Compound; Space group; lab value; Functional; Remark; Maximum zone-center phonon frequency (no LO-TO splitting) [cm⁻¹]
stannite Cu2CdSiTe4; I-42m; -; GGA-PBEsol; without LO-TO splitting; 352
8H-ZnS; P63mc; ZnS (F-43m): highest zone-centre phonon = 277.5 cm⁻¹ (16 K, Raman scattering); GGA-PBE; without LO-TO splitting; 326